According to r2SCAN+rVV10, AlS3C3N3 (P-31m) has a theoretical band gap of 1.33 eV.
According to r²SCAN, Ga3O2N (Cmce) has a volume of 13.1 Å³ per atom.
In experiments on Li3VO4 (Pmn21), the volume is 10.65 Å³/atom (diffraction). According to HSEsol, Li3VO4 (Pmn21) has a volume of 10.2 Å³ per atom.
According to r²SCAN, Fe5ZrGe (P4/nmm) has a volume of 13.9 Å³ per atom.
At the r2SCAN+rVV10 level, AlCu5O3S (P-1) shows a net magnetic moment of 0.00 μB per atom.
At the r2SCAN+rVV10 level, Cu2PdSb2 (P-3m1) shows a volume of 18.3 Å³ per atom.
At the r2SCAN+rVV10 level, BiLa2S5 (P-1) shows a volume of 24.9 Å³ per atom.
At the r2SCAN+U+rVV10 level, CoInF7 (P4/nmm) shows a volume of 12.3 Å³ per atom.
At the r²SCAN level, VCoRuSi (F-43m) shows a volume of 12.2 Å³ per atom.
At the r2SCAN+rVV10 level, Sc2BiF3 (P2/m) shows a volume of 20.4 Å³ per atom.
According to r²SCAN, CoMn2Ge (Imm2) has a formation energy of -0.14 eV per atom.
At the r2SCAN+U level, AlMo2B3O9 (C2/c) shows a bulk modulus of 200 GPa.